DFT results

Compound	Symmetry	observed	Functional	Remark	Mean atomic volume [A^3/atom]
tetragonal Hf₃Zn₂	P4/mmm, #123	-	DFT-r2SCAN	-	18.6
hexagonal LaAu₃	P6₃/mmc, #194	-	BEEF-vdW	-	23.7
VW3Rh8	C2/m	-	DFT-r2SCAN	-	14.2
monoclinic Ba₂GeO₄	P2₁/m, #11	-	DFT-r2SCAN	-	18.0
monoclinic Sb₂Bi₂Se₃Te₃	Cm, #8	-	r2SCAN+D3(BJ)	-	30.9
hexagonal La₅ZnPb₃	P6₃/mcm, #193	-	HISS	-	32.4
orthorhombic PbSnS₂	Pmmn, #59	-	DFT-PBEsol	-	24.6
RbLi2YCl6	R-3	-	DFT-PBEsol	-	28.4
tetragonal YTaO₄	I4₁/amd, #141	YTaO4 (P2/c): volume 12.21 Å³/atom (diffraction)	DFT-PBEsol	-	14.5
monoclinic Sn₃PbO₈	Pm, #6	-	MACE-MPA-0 (machine-learned potential)	doubtful: it relaxed to a cell whose proportions differ from the given one's by over 8%	13.1
monoclinic WNbPt₂	C2/m, #12	-	DFT-PBEsol	-	15.4
BaSrUCoO6	F-43m	-	DFT-HSE06	-	14.1
orthorhombic MgHf₃Pt₂	Pmc2₁, #26	-	DFT-r2SCAN	-	19.8
Ca3IrIn3Ge2	P-62m	-	DFT-PBEsol	-	22.2
monoclinic MnCo₂Bi₃S₆	C2/m, #12	-	DFT-r2SCAN	doubtful	20.6
monoclinic LuHOSe	P2₁/m, #11	-	DFT-HSE06	-	16.1
Mg2ZnV2O8	C2/m	-	HISS	-	10.9
Ta5Au	Cmmm	-	DFT-r2SCAN	-	17.8
monoclinic Rh₃Ni₇	C2/m, #12	-	DFT-PBEsol	-	11.5
monoclinic Ti₂ZrMoSe₇Te	Pm, #6	-	rev-vdW-DF2	-	22.6
rhombohedral Mg₂SeTe	R3̄m, #166	-	DFT-HSE06	-	23.2
tetragonal CaCu₂Zn₂	I4/mmm, #139	-	DFT-r2SCAN	-	17.3
Fe2NiTe2	Ibam	-	r2SCAN+D3(BJ)	-	20.1
CaAuZn3	I4mm	-	DFT-PBEsol	-	18.8